Computed values

* GdInSe₂ (No. 166): r²SCAN hole mass (harmonic mean over directions) 0.214 m_e, largest spin moment on one atom 6.774 μB
* wolframite-type MgWO₄ (No. 13): SCAN (remark: doubtful) hole mass (harmonic mean over directions) 3.798 m_e
* V2MoO8 (Cmm2): PBEsol+U hole mass (harmonic mean over directions) 1.949 m_e
* BaCa3O12 (C2): GGA-PBEsol hole mass (harmonic mean over directions) 2.471 m_e, median energy of the optical transitions 9.657 eV
* P₄N₆O (No. 58): r²SCAN (remark: doubtful) hole mass (harmonic mean over directions) 2.279 m_e
* InGaAlN₃ (No. 24): GGA-PBEsol hole mass (harmonic mean over directions) 0.391 m_e
* C₄Br₄S₃ (No. 2), ε_biax = -1.5% in the (010) plane: LDA (remark: doubtful) hole mass (harmonic mean over directions) 3.447 m_e
* Ag₂CdSiSe₂Te₂ (No. 5): GGA-PBEsol hole mass (harmonic mean over directions) 0.331 m_e
* Ag₃InP₂O₈ (No. 12), ε_biax = +1.5% in the (001) plane: GGA-PBEsol (remark: doubtful) hole mass (harmonic mean over directions) 4.507 m_e
* MgPb2ZnTe4 (I-4): GGA-PBEsol hole mass (harmonic mean over directions) 0.617 m_e
* AgCuBrI (P3m1): GGA-PBEsol hole mass (harmonic mean over directions) 0.423 m_e
* ordered AlAs₀.₃₇₅Sb₀.₆₂₅ (No. 160), pressurized to 4 GPa: r²SCAN hole mass (harmonic mean over directions) 0.304 m_e
* KRb₂Ag₃BiSb (No. 160): HLE17 hole mass (harmonic mean over directions) 0.912 m_e
* WS2 (P-6m2), -0.75% biaxial strain in the (0001) plane: GFN1-xTB (tight binding) (remark: doubtful: it relaxed to a cell whose proportions differ from the given one's by over 8%) hole mass (harmonic mean over directions) 0.731 m_e, energy relative to the unstrained cell 1.468 meV/atom, mean in-plane stress, positive in tension -1.805 GPa; vs measured: WS2 (single layer, P63/mmc): hole mass 0.4 m_e (monolayer, film, 110 K, ARPES)
* CdBH₅ (No. 15), ε_biax = -1.5% in the (001) plane, all other strains zero: GGA-PBEsol hole mass (harmonic mean over directions) 0.762 m_e, energy relative to the unstrained cell 1.158 meV/atom, mean in-plane stress, positive in tension -0.715 GPa
* Ga₂Si₄O₁₁ (No. 2), constrained to the Al₂Si₄O₁₁ lattice: HSE06+D3 (remark: doubtful) hole mass (harmonic mean over directions) 4.486 m_e
* KAlO2 (Pbca), +0.8% biaxial strain in the (001) plane: r²SCAN (remark: doubtful) hole mass (harmonic mean over directions) 4.317 m_e
* SbAs5S3Se6 (Cm), +3% uniaxial strain along [100]: r2SCAN+D3(BJ) hole mass (harmonic mean over directions) 0.383 m_e, energy relative to the unstrained cell 0.290 meV/atom, uniaxial stress, positive in tension 0.444 GPa
* Cs2AgCoCl6 (P-3m1): LDA hole mass (harmonic mean over directions) 3.364 m_e, shear modulus (Hill average) 7.75 GPa, Young's modulus (Hill average) 19.99 GPa, elastic constant C11 42.09 GPa, elastic constant C12 12.64 GPa
* C₉H₅N (No. 2), pressurized to 3 GPa: rVV10 hole mass (harmonic mean over directions) 2.127 m_e
* CSe₂ (No. 136), pressurized to 4.5 GPa: rev-vdW-DF2 (remark: doubtful) hole mass (harmonic mean over directions) 0.457 m_e
* Ba₂Al₂O₅ (No. 71): GGA-PBEsol (remark: doubtful) hole mass (harmonic mean over directions) 1.905 m_e
* CsMg2Zn2As3 (Pmmm): r²SCAN hole mass (harmonic mean over directions) 0.314 m_e
* In2PbZnCl6 (R-3), on the lattice of In2PbMnCl6: GGA-PBEsol hole mass (harmonic mean over directions) 1.615 m_e
* CsAgCdTe₂ (No. 119): mBJ hole mass (harmonic mean over directions) 0.649 m_e, median energy of the optical transitions 5.019 eV
* Cs₃NbO₄ (No. 44), ε_biax = +1.5% in the (001) plane: vdW-DF (remark: doubtful) hole mass (harmonic mean over directions) 6.438 m_e
* HgInBr4 (P-1), on the lattice of HgGaBr4: LDA hole mass (harmonic mean over directions) 1.157 m_e
* AuPF6 (Fm-3m): GGA-PBEsol (remark: doubtful) hole mass (harmonic mean over directions) 3.961 m_e
* RaMnTeO₆ (No. 149): SCAN hole mass (harmonic mean over directions) 2.599 m_e, shear modulus (Hill average) 40.01 GPa, Young's modulus (Hill average) 105.7 GPa, elastic constant C11 209.2 GPa, elastic constant C12 99.24 GPa, elastic constant C13 53.96 GPa
* COS (No. 160), ε_biax = +2% in the (101̄0) plane, all other strains zero: r2SCAN+rVV10 (remark: doubtful) hole mass (harmonic mean over directions) 3.503 m_e
* C₂H₆N₁₀O₂ (No. 2), pressurized to 3 GPa: HSE06+D3 (remark: doubtful: two programs disagree under rVV10) hole mass (harmonic mean over directions) 3.024 m_e
* TaFeSb (No. 186): SCAN+rVV10 (remark: doubtful) hole mass (harmonic mean over directions) 0.287 m_e